Computed values

Within HSE12s, a neutral O vacancy in Pu2O2S (space group P-3m1) (30-atom cell) is found to have a calculated largest spacing between adjacent energy levels near the Fermi level of 0.700 eV, a calculated E_gap (HOMO-LUMO) of 0.000 eV, a cell spin magnetic moment of 62 μ_B and a largest local spin magnetic moment μ_spin of 4.412 μ_B. P substituting for Mg in CaTi2O4-type Al2MgO4 (site fraction 1/10) was studied in HSE06, where its calculated largest spacing between adjacent energy levels near the Fermi level equals 2.800 eV, its calculated E_gap (HOMO-LUMO) equals 2.800 eV, its cell spin magnetic moment equals 1 μ_B and its largest local spin magnetic moment μ_spin equals 0.267 μ_B. Within LDA, SnOsNbLi (space group F-43m, #216) is found to have a calculated largest spacing between adjacent energy levels near the Fermi level of 0.287 eV and a calculated E_gap (HOMO-LUMO) of 0.287 eV. Within r²SCAN, a neutral Se vacancy (site 2 of 3) in Mg2Cd4Se3Te3 (space group Cm) (36-atom cell) is found to have a calculated largest spacing between adjacent energy levels near the Fermi level of 1.519 eV and a calculated E_gap (HOMO-LUMO) of 1.519 eV. Within HSE06, a 2D slab of Sb2SSeTe is found to have a calculated largest spacing between adjacent energy levels near the Fermi level of 0.856 eV and a calculated E_gap (HOMO-LUMO) of 0.856 eV. Within HISS+SOC, Ba substituting for Sr in double perovskite WCaSr2O6 (space group P21/c, #14) (site fraction 1/8) is found to have a calculated largest spacing between adjacent energy levels near the Fermi level of 5.434 eV and a calculated E_gap (HOMO-LUMO) of 5.434 eV. Experiment gives undoped WCaSr2O6 (double perovskite, P21/c) a band gap of 3.51 eV (powder, optical gap quoted from earlier work). Sc substituting for Zn in ilmenite-type ZnGeO3 (site fraction 1/8) was studied in PBEsol, where its calculated largest spacing between adjacent energy levels near the Fermi level equals 2.381 eV and its calculated E_gap (HOMO-LUMO) equals 0.000 eV. Within HSE06, Ni substituting for Ir (site 3 of 4) in CoIrV2Ge2 (space group Pm, #6) (site fraction 1/8) is found to have a calculated largest spacing between adjacent energy levels near the Fermi level of 1.156 eV and a calculated E_gap (HOMO-LUMO) of 0.000 eV. Within HSE06, Bi substituting for Te (next to 3 Au, 1 Sb and 2 Sn) in SnAuSbTe3 (space group P21/m, #11) (site fraction 1/12) is found to have a calculated largest spacing between adjacent energy levels near the Fermi level of 0.305 eV and a calculated E_gap (HOMO-LUMO) of 0.000 eV. Within MGGAC, a neutral Ca interstitial in Ca2CdI6 (space group P-31m) (27-atom cell) (remark: doubtful: the moment doesn't fit the electron count, so bands are partly filled on this k-mesh) is found to have a calculated largest spacing between adjacent energy levels near the Fermi level of 3.062 eV and a calculated E_gap (HOMO-LUMO) of 0.000 eV. Within LAK, Cl substituting for O in Cu2BaO4 (space group I41/a, #88) (site fraction 1/16) is found to have a calculated largest spacing between adjacent energy levels near the Fermi level of 0.294 eV and a calculated E_gap (HOMO-LUMO) of 0.260 eV. Within HSE06, Te substituting for Cl (site 1 of 2) in Rb4Cl3Br (space group I4/mmm, #139) (site fraction 1/15) is found to have a calculated largest spacing between adjacent energy levels near the Fermi level of 2.782 eV, a calculated E_gap (HOMO-LUMO) of 1.271 eV, a cell spin magnetic moment of 1 μ_B and a largest local spin magnetic moment μ_spin of 0.754 μ_B. Hf2ZrTi2S10 (space group P3m1) was studied in HSE06, where its calculated largest spacing between adjacent energy levels near the Fermi level equals 1.086 eV and its calculated E_gap (HOMO-LUMO) equals 1.086 eV. Within PBE0, InCu2TlCl6 (space group R-3, #148) is found to have a calculated largest spacing between adjacent energy levels near the Fermi level of 3.651 eV and a calculated E_gap (HOMO-LUMO) of 3.651 eV. Within SOGGA11-X, Y2CaSe4 (space group P2/m, #10) is found to have a calculated largest spacing between adjacent energy levels near the Fermi level of 3.766 eV and a calculated E_gap (HOMO-LUMO) of 3.766 eV. Within HSE06, Ni substituting for Al in Sr3Al2As4 (space group C2/c) (1 in 8) (remark: doubtful) is found to have a calculated largest spacing between adjacent energy levels near the Fermi level of 0.515 eV. Within HSE06, Cd4STe3 (space group Pmm2, #25) is found to have a calculated largest spacing between adjacent energy levels near the Fermi level of 1.354 eV and a calculated E_gap (HOMO-LUMO) of 1.354 eV. GaIn3Cu4O8 (space group P2/m, #10) was studied in r²SCAN, where its calculated largest spacing between adjacent energy levels near the Fermi level equals 0.722 eV and its calculated E_gap (HOMO-LUMO) equals 0.722 eV. Se substituting for Sn in chalcopyrite ZnSnP2 (space group I-42d) (1 in 10) was studied in HSE06, where its calculated largest spacing between adjacent energy levels near the Fermi level equals 1.228 eV and its calculated E_gap (HOMO-LUMO) equals 1.228 eV. As measured, undoped ZnSnP2 (chalcopyrite, I-42d) has a band gap of 1.45 eV. Within PBEsol, Cs2Pt3S4 (space group Fmmm) is found to have a calculated largest spacing between adjacent energy levels near the Fermi level of 1.546 eV and a calculated E_gap (HOMO-LUMO) of 1.546 eV. Within PBEsol, As substituting for Se (next to 2 Mo and 1 Zr) in a sheet of MoZrSe4 (site fraction 1/24) (remark: doubtful: a missing or small moment may come from starting with too little spin, or none) is found to have a calculated largest spacing between adjacent energy levels near the Fermi level of 0.243 eV and a calculated E_gap (HOMO-LUMO) of 0.000 eV. Within r²SCAN, MoTl2O4 (space group C2, #5) is found to have a calculated largest spacing between adjacent energy levels near the Fermi level of 3.505 eV and a calculated E_gap (HOMO-LUMO) of 3.505 eV. BiTa3K4O12 (space group Im-3m, #229) was studied in PBE0, where its calculated largest spacing between adjacent energy levels near the Fermi level equals 3.041 eV and its calculated E_gap (HOMO-LUMO) equals 3.041 eV. Within HSE06, a neutral Hg antisite on the Cd site (site 3 of 6) in HgCd6Se7 (space group R3m, #160) (42 atoms/cell) is found to have a calculated largest spacing between adjacent energy levels near the Fermi level of 1.002 eV and a calculated E_gap (HOMO-LUMO) of 1.002 eV. Within SCAN, a neutral S vacancy in In2TeS4 (space group I4/m) (28-atom cell) is found to have a calculated largest spacing between adjacent energy levels near the Fermi level of 1.407 eV and a calculated E_gap (HOMO-LUMO) of 1.407 eV. I substituting for S (site 2 of 3) in enargite-type Cu3PS4 (site fraction 1/16) was studied in HISS, where its calculated largest spacing between adjacent energy levels near the Fermi level equals 1.154 eV, its calculated E_gap (HOMO-LUMO) equals 1.154 eV, its cell spin magnetic moment equals 1 μ_B and its largest local spin magnetic moment μ_spin equals 0.236 μ_B. Rb3OI (space group Pm-3m, #221) was studied in HSE06, where its calculated largest spacing between adjacent energy levels near the Fermi level equals 1.709 eV and its calculated E_gap (HOMO-LUMO) equals 1.709 eV. Ga8Te4SeS3 (space group Pm, #6) was studied in HSE06+D3(BJ), where its calculated largest spacing between adjacent energy levels near the Fermi level equals 1.357 eV and its calculated E_gap (HOMO-LUMO) equals 1.357 eV. Within HSE06, a 2D slab of MoWSe2Te2 is found to have a calculated largest spacing between adjacent energy levels near the Fermi level of 1.605 eV and a calculated E_gap (HOMO-LUMO) of 1.605 eV. Ta substituting for Ti in Ruddlesden-Popper TiSr2O4 (space group I4/mmm, #139) (site fraction 1/9) was studied in r²SCAN+D3(BJ), where its calculated largest spacing between adjacent energy levels near the Fermi level equals 2.580 eV and its calculated E_gap (HOMO-LUMO) equals 0.000 eV. As measured, undoped TiSr2O4 (I4/mmm) has a band gap of 3.52 eV (powder, 295 K, diffuse reflectance). As substituting for S (site 3 of 3) in Sn2ZrS3Se3 (space group P3m1, #156) (site fraction 1/12) was studied in r²SCAN, where its calculated largest spacing between adjacent energy levels near the Fermi level equals 0.582 eV and its calculated E_gap (HOMO-LUMO) equals 0.000 eV. Eu substituting for La in double perovskite La2MgGeO6 (site fraction 1/6) was studied in r²SCAN, where its calculated largest spacing between adjacent energy levels near the Fermi level equals 3.720 eV and its calculated E_gap (HOMO-LUMO) equals 0.220 eV.